DFT results

| Crystal | Symmetry | System | Functional | Remark | Result | observed |
|---|---|---|---|---|---|---|
| Tl3SiTe3 | P-1, triclinic | (110) facet | r2SCAN+rVV10 | - | ionization energy 4.57 eV | - |
| Hg(SH)Cl | P6_3mc, hexagonal | - | r2SCAN+rVV10 | - | formation energy per atom -0.39 eV atom⁻¹ | - |
| chalcopyrite CdSiSb2 | - | - | r2SCAN+rVV10 | - | total magnetic moment per atom 0.00 μ_B/atom | - |
| HfCuGe | Pnma | (210) surface | DFT-r2SCAN | - | r²SCAN adsorption energy E_ads of molecularly adsorbed CH4 -0.32 eV | - |
| La17Bi6ScO36 (lanthanum bismuth scandium oxide) | P1, triclinic | - | r2SCANh | - | formation energy per atom -3.05 eV atom⁻¹ | - |
| Hf18Ti9C27O | C2/m, monoclinic | NSP calculation | DFT-r2SCAN | - | formation energy per atom -1.03 eV atom⁻¹ | - |
| CaMgZn | Amm2 | - | DFT-r2SCAN | - | shear elastic modulus 23 GPa; Young's modulus (Y) 58 GPa | - |
| W2N | I41/amd | - | r2SCAN+rVV10 | - | area-averaged γ of the equilibrium crystal shape (ECS) 2.68 J/m^2; flatness of the equilibrium crystal habit 1.01; elongation of the crystal's equilibrium form 1; sphericity of the equilibrium crystal shape 0.97; energy of formation of a 5 nm nanocrystal 0.087 eV atom⁻¹ | - |
| Lu-Rh-Hg compound Lu2RhHg | P4/mmm, tetragonal | (001) facet | DFT-r2SCAN | - | surface energy per unit area 1.18 J/m^2 | - |
| Tm-In compound Tm5In3 | P6_3/mcm, hexagonal | (10-11) facet | DFT-r2SCAN | - | WF 3.38 eV | - |
| Hf-Pd-Ga compound HfPdGa | P-62m, hexagonal | - | DFT-r2SCAN | - | cell volume per atom 17.0 A^3/atom | HfPdGa (P-62c): volume 16.99 Å³/atom (293 K, diffraction) |
| MgSnAsP | I2_12_12_1, orthorhombic | sodium on the magnesium site (NaMg) | a hydrogen-like model (on r2SCAN+rVV10's band mass) | a hydrogen-like estimate | acceptor charge transition level referenced to the VBM 0.04 eV; depth ΔE of the deepest defect level from the closer of E_c and E_v 0.04 eV | - |